{"formula": "SnPSe", "sg": "Pnna", "case": "-3% biaxial strain in the (001) plane", "xc": "r2SCAN+rVV10", "CBM effective mass [m_0]": 0.70}
{"formula": "C8H6F3NO", "sg": "P-1", "case": "at 3 GPa", "xc": "HSE06+D3(BJ)", "calculated band-gap energy [eV]": 4.23}
{"formula": "MoSeTaTe3", "sg": "P3m1", "xc": "SOGGA", "DOS near E_F (about ±0.4 eV) [states/eV per atom]": 0.488, "max. atomic spin moment m_s [Bohr magnetons]": 0.027}
{"formula": "AgKO2", "sg": "Pmmm", "xc": "DFT-PBEsol", "V/N [Å^3/atom]": 15.5}
{"formula": "SrPtH4", "sg": "Immm", "xc": "DFT (LDA)", "calculated lowest direct bandgap [eV]": 1.771}
{"formula": "beta-W", "case": "uniaxial strain ε = +2% along [111]", "xc": "GFN1-xTB (tight binding)", "strain energy [meV per atom]": 1.847, "axial stress under uniaxial loading (tensile positive) [GPa]": 1.634}
{"formula": "Hg4S3Te", "sg": "Pm", "xc": "Stillinger-Weber (force field)", "frequency of the lowest Γ-point optical mode (negative values denote imaginary frequencies) [1/cm]": 45.36}
{"formula": "Ga4GePb4S12", "sg": "P-421c", "case": "ε_biax = +3.6% in the (001) plane", "xc": "DFT-PBEsol", "strain energy [meV per atom]": 11.04, "average of the two in-plane principal stresses (tension taken as positive) [GPa]": 2.020}
{"formula": "CClN", "sg": "I4mm", "xc": "rVV10", "C11 [GPa]": 6.38, "C12 [GPa]": 8.25, "C13 [GPa]": 1.46, "C33 [GPa]": 63.42, "C44 [GPa]": -1.43}
{"formula": "ordered Cd0.8Hg0.2Se", "sg": "I4/mmm", "xc": "DFT-PBEsol", "formation energy per atom [eV per atom]": -0.39}
{"formula": "MoPt3", "sg": "Pm-3m", "case": "ε_biax = -1.5% in the (001) plane", "xc": "DFT-HSE06", "magnetic moment [μ_B/atom]": 0.55}
{"formula": "NiSe2", "sg": "C2/m", "case": "+2.4% biaxial strain in the (001) plane", "xc": "BLYP", "calculated band-gap energy [eV]": 0.00}
{"formula": "MnTe", "sg": "P63/mmc", "xc": "DFT-r2SCAN", "magnetic moment [μ_B/atom]": 0.00}
{"formula": "AsBe2P3Si2", "sg": "C2", "xc": "DFT-PBEsol", "formation energy per atom [eV per atom]": -0.34}
{"formula": "CaO4Ti2", "sg": "Cmcm", "case": "+4.5% shear deformation between [100] and [001]", "xc": "SCAN+rVV10", "calculated band-gap energy [eV]": 0.00}
{"formula": "Ni4Pt5", "sg": "C2/m", "xc": "DFT-PBEsol", "magnetic moment [μ_B/atom]": 0.44}
{"formula": "chalcopyrite AgAlS2", "sg": "I-42d", "case": "ε_biax = +1% in the (100) plane", "lab value": "unstrained AgAlS2 (I-42d): volume 20.80 Å³/atom (diffraction)", "xc": "BEEF-vdW", "V/N [Å^3/atom]": 22.2}
{"formula": "HgZn2S2Se", "sg": "R3m", "xc": "DFT-r2SCAN", "V/N [Å^3/atom]": 22.6}
{"formula": "Ni4Ta3", "sg": "I4/mmm", "case": "ε_biax = +1.6% in the (110) plane", "xc": "DFT-r2SCAN", "calculated band-gap energy [eV]": 0.00}
{"formula": "CH4N2Se", "sg": "Pmc21", "xc": "HSE06+D3", "density [g/cm³]": 2.126, "mean nearest-neighbor separation [Å]": 1.160, "length of lattice vector a [Å]": 8.741, "unit cell dimension b [Å]": 5.699, "lattice constant c [Å]": 7.718, "average first-shell bond length around the Se site [Å]": 1.867}
{"formula": "AlSb2GaN4", "sg": "I-4", "xc": "DFT-HSE06", "calculated band-gap energy [eV]": 0.00}
{"formula": "CuInNi2", "sg": "P4/mmm", "xc": "PET-OMat-S (machine-learned potential)", "frequency of the lowest Γ-point optical mode (negative values denote imaginary frequencies) [1/cm]": 113.8}
{"formula": "ordered Ge1.5Si1.5C2", "sg": "R3m", "case": "pressurized to 4 GPa", "xc": "DFT-HSE06", "calculated band-gap energy [eV]": 0.00}
{"formula": "YNi", "sg": "P63/mmc", "xc": "DFT-PBEsol", "formation energy per atom [eV per atom]": -0.34}